Compound; Symmetry; Case; Method; Remark; Result; expt.
ordered W0.5Mo0.5Si2; C2/m; -; PBEsol; -; cell volume per atom 13.3 Å³/atom; -
1T-SnSSe; -; two-dimensional (2D) nanosheet, number of layers: 3; PBEsol+D3; -; calculated band-gap energy 0.74 eV; SnSSe (alloy, P-3m1): band gap = 1.59 eV (nanostructure, diffuse reflectance)
NbWCN; P3m1; -; r2SCAN; -; mean density of states in a window of roughly ±0.4 eV centred on E_F 0.242 states/eV per atom; -
AuCdSn2; -; film with its surfaces parallel to the (10-10) planes, approximately 12 Å thick, indexed in the ordered unit cell, with Ge on the outermost Sn sites; PW91; doubtful; mean density of states in a window of roughly ±0.2 eV centred on E_F 0.374 states/eV per atom; -